First-principles data

Formula & Symmetry & Case & Theory & Remark & Result & lab value \\
\hline
ZnTiN2 & I-42d & neutral F interstitial, 40-atom cell & r²SCAN & - & max. displacement of host atoms 0.167 angstrom & - \\
monoclinic Ge₂BiSbSe₅ & Cm, No. 8 & neutral bismuth on the germanium site (BiGe) (site 1 of 2), 36-atom cell & HSE & - & computed largest spacing between adjacent energy levels near the Fermi level 0.398 eV; computed gap between the highest occupied and lowest unoccupied levels 0.000 eV & - \\
Ag2SiSe3 & P21/c & Sb substituting for Se (4-fold site), 1 in 12 & r2SCAN+D4 & - & total spin magnetic moment of the cell 1 μB; maximum atom-resolved spin moment 0.272 μB & - \\
trigonal Y₂H₂ClI₃ & P3m1, No. 156 & neutral yttrium vacancy defect (VY) (site 1 of 2), 32-atom cell, from the pure elements & PET-OMat-S+D3(BJ) (machine-learned potential) & - & ΔE_f 8.33 eV & - \\
Li2IrBr6 & R-3 & - & r2SCAN+D3(BJ) & - & theoretical density 5.259 g/cc; mean nearest-neighbor separation 2.523 angstrom; a 6.495 angstrom; lattice parameter c 17.78 angstrom; avg. distance from Br to its 3 NNs 2.601 angstrom & - \\
Sr2Au3Ga6 & P31m & - & HSE & - & N(E) within ~0.4 eV of E_F 0.353 states/eV per atom & - \\
triclinic Pd₂F₅ & P1̄, No. 2 & fluorine-site oxygen (OF) (site 2 of 3), 1 in 20 & GGA-PBEsol & - & N(E) within ~0.4 eV of E_F 0.539 states/eV per atom & - \\
orthorhombic ordered Mg₀.₅Zn₀.₅S & Pnma, No. 62 & - & HSE & - & atomic volume 20.2 Å³ per atom & - \\
La5Ni2Al & Fmmm & Cu substituting for Ni, 1 in 8 & HSE & - & substitutional energy 0.09 eV & - \\
tetragonal Ba₂CuTeO₆ & I4/mmm, No. 139 & tellurium-site niobium (NbTe), 1 in 4 & TM & - & total spin magnetic moment of the cell 5 μB; maximum atom-resolved spin moment 0.747 μB & - \\
NiBi & Cmcm & - & MS-PBEl & doubtful: it includes the strain energy of another functional's geometry & formation energy per atom 0.07 eV/atom & NiBi (P63/mmc): formation enthalpy = -7.4 kJ/mol, or -0.03835 eV/atom (298.15 K, solution calorimetry in liquid Bi) \\
monoclinic Li₂ZnSiSe₂Te₂ & C2, No. 5 & - & WC & - & atomic volume 24.9 Å³ per atom & - \\
tetragonal LaY₄Au₅ & P4/mmm, No. 123 & - & GGA-PBEsol & - & atomic volume 23.0 Å³ per atom & - \\
tetragonal Ga₂GeTe & I4̄2d, No. 122 & - & PET-MAD-S 1.6 (machine-learned potential) & - & shear modulus (VRH average) 29.47 GPa; Young's modulus (Voigt–Reuss–Hill average) 74.91 GPa; elastic constant C11 80.87 GPa; elastic constant C12 40.47 GPa; elastic constant C13 41.20 GPa; elastic constant C33 82.86 GPa & - \\
Y3Pt2AuZn3 & P31m & Ni substituting for Pt, 1 in 6 & HISS & - & N(E) within ~0.4 eV of E_F 0.540 states/eV per atom & - \\
orthorhombic BaSr₃Zr₂S₄Te₄ & Amm2, No. 38 & - & HSE & - & avg. distance from Sr to its 9 NNs 3.448 angstrom & - \\
cubic Cs₂TiF₆ & Fm3̄m, No. 225 & - & GGA-PBEsol & - & formation energy per atom -3.30 eV/atom & - \\
tetragonal NaMg₂AlS₄(100) surface & I4̄2m, No. 121 & 6.0 Å film & BLYP & doubtful: it includes the strain energy of another functional's geometry & surface energy 0.60 J m⁻² & - \\
LaY2Ag6Al6 & Fmmm & - & HSE & - & atomic volume 20.7 Å³ per atom & - \\
Co4Ga3Sn & R-3m & Si substituting for Sn, 1 in 4 & PBEsol+DMFT & - & largest long-lived d-shell local moment in the paramagnetic state 0.371 μB; instantaneous d-shell moment (maximum over sites) 1.381 μB & - \\
rhombohedral HfZrTi₂N₄ & R3̄m, No. 166 & neutral interstitial hydrogen (Hᵢ), 32-atom cell, from the pure elements & SevenNet-0 (machine-learned potential) & - & ΔE_f 1.11 eV & - \\
tetragonal ScAuIn₅ & P4/mmm, No. 123 & indium-site mercury (HgIn) (11-fold site), 1 in 20 & r2SCAN+rVV10 & - & N(E) within ~0.4 eV of E_F 0.401 states/eV per atom & - \\
monoclinic Cu₂GeSeS₂ & Cc, No. 9 & - & SevenNet-0+D3(BJ) (machine-learned potential) & - & B_0 74 GPa & - \\
rhombohedral MgFeCo₃O₈ & R3̄m, No. 166 & - & GGA-PBEsol & - & N(E) within ~0.4 eV of E_F 0.660 states/eV per atom; spin polarization near the Fermi level -60.15 %; maximum atom-resolved spin moment 1.528 μB & - \\